Simulation summary

Compound; Symmetry; System; Method; Remark; Result; experiment
Ca4As2ClI; R-3m; -; PET-OMat-S (machine-learned potential); -; cell volume per atom 29.3 Å³/atom; -
AlO; Imm2; on the lattice of GaO; r2SCAN meta-GGA; without LO-TO splitting; highest optical phonon frequency at Γ 644 cm-1; -
HfTiOS; P-3m1; -; r2SCAN meta-GGA; -; near-Fermi-level density of states (DOS, window half-width ≈ 0.2 eV) 0.558 states/eV per atom; -
Pd2B; P63/mmc; -; rMS-RPBEl; -; E_form -0.17 eV atom⁻¹; -
Hf3ZrC2S2; P3m1; -; MACE-MPA-0 (machine-learned potential); -; softest optical mode frequency at q = 0 (negative if unstable) 63.42 cm-1; -
VSn3; I4/mmm; -; r2SCAN meta-GGA; -; E_form 0.31 eV atom⁻¹; -
Sc2Ir; I4/mmm; -; r2SCAN+D3(BJ)+SOC; -; E_form -0.74 eV atom⁻¹; -
AlP; P42/mnm; biaxially strained by +3% in the (100) plane, cell otherwise fixed; evGW@r2SCAN; -; calculated energy band gap 2.78 eV; unstrained AlP (phase not stated): band gap 2.5 eV (indirect, at low temperature)
TiIr; Cmmm; -; MACE-MPA-0 (machine-learned potential); without LO-TO splitting; highest optical phonon frequency at Γ 281 cm-1; -
K2PdS3; C2/m; -; r2SCAN+rVV10; -; cell volume per atom 23.0 Å³/atom; -
Pb3Sn2Se2Te3; R3m; -; r2SCAN meta-GGA; -; E_form -0.47 eV atom⁻¹; -
ZrFeRhGa; F-43m; P = 3 GPa; DFT (PBEsol); without LO-TO splitting; highest optical phonon frequency at Γ 234 cm-1; -
IF3; Cmc21; P = 1 GPa; PET-MAD-S 1.6+D3(BJ) (machine-learned potential); doubtful: this method may have relaxed the cell to another structure than the given one; softest optical mode frequency at q = 0 (negative if unstable) 47.32 cm-1; -
EuAgBi; P63mc; -; r2SCAN meta-GGA; without LO-TO splitting; highest optical phonon frequency at Γ 123 cm-1; -
Ge2Se; Cmcm; P = 2 GPa; HISS; doubtful; calculated energy band gap 0.24 eV; -
NbRu3; Pm-3m; on the lattice of NbNi3; DFT (PBEsol); without LO-TO splitting; highest optical phonon frequency at Γ 322 cm-1; -
HfTaPt10; C2/m; -2% biaxial strain in the (001) plane; DFT (PBEsol); doubtful; E_strain 13.19 meV per atom; -
Na2LiTaS4; P-42m; +2% uniaxial strain along [100]; r2SCAN meta-GGA; -; softest optical mode frequency at q = 0 (negative if unstable) 46.34 cm-1; -
CdZn4Se5; R3m; -; PET-OMAD-S (machine-learned potential); -; softest optical mode frequency at q = 0 (negative if unstable) 30.95 cm-1; -
ZrIrBi; F-43m; -; RPA@r2SCAN; -; E_form -0.75 eV atom⁻¹; -
SrPtP; P63/mmc; -; PET-OMAD-S (machine-learned potential); -; "Voigt–Reuss–Hill shear modulus 43.04 GPa; Hill-averaged Young's modulus 110.8 GPa; C11 187.2 GPa; C12 94.80 GPa; C13 39.62 GPa; C33 110.8 GPa"; -
CuTlSe2; P-4m2; on the lattice of CuInSe2; ωB97X; -; calculated lowest direct bandgap 3.605 eV; -
SnSTe; F-43m; -; DFT (PBEsol); -; softest optical mode frequency at q = 0 (negative if unstable) 34.85 cm-1; -
SrCuFeB2; I-4m2; -; PBEsol+DMFT; -; "largest persistent d-electron local moment in the paramagnet 0.353 μB; largest instantaneous d-shell magnetic moment 1.733 μB; quasiparticle mass enhancement factor m*/mb 1.276"; -
Hf2NiAu; P4mm; with the lattice vectors of Ti2NiAu; r2SCAN meta-GGA; -; "basal-plane resistivity due to electron-phonon scattering at room temperature 12.97 micro-ohm cm; c-axis ρe-ph at room temperature 14.00 micro-ohm cm; electron-phonon mass enhancement parameter λ 0.251; electron MFP at room temperature 9.738 nm"; -
InAlP2; P-4m2; +1% isotropic strain within the (110) plane; HSE06 hybrid DFT; -; calculated energy band gap 2.17 eV; In0.5Al0.5P (zincblende random alloy, F-43m): smallest direct gap 2.6 eV (film, low-temperature optical absorption)
MgSnSeO6; P312; -; r2SCANh; -; calculated energy band gap 3.34 eV; -
Sn2CGe; Fmm2; -; r2SCAN meta-GGA; -; cell volume per atom 25.2 Å³/atom; -
TiNbO4; I-4m2; -; AM05; -; cell volume per atom 12.4 Å³/atom; -
BaIr2Sb2; I4/mmm; -; HSE06 hybrid DFT; doubtful: it includes the strain energy of another functional's geometry; E_form -0.60 eV atom⁻¹; -
BeSnPAs; I212121; -; HSE03; -; incompressibility 74 GPa; -
Ti4AlC2Se; P-6m2; on the lattice of Ti4GaC2Se; r2SCAN meta-GGA; -; "mean nearest-neighbor separation 2.283 Å; average of the 12 shortest interatomic distances from the Al site 3.015 Å"; -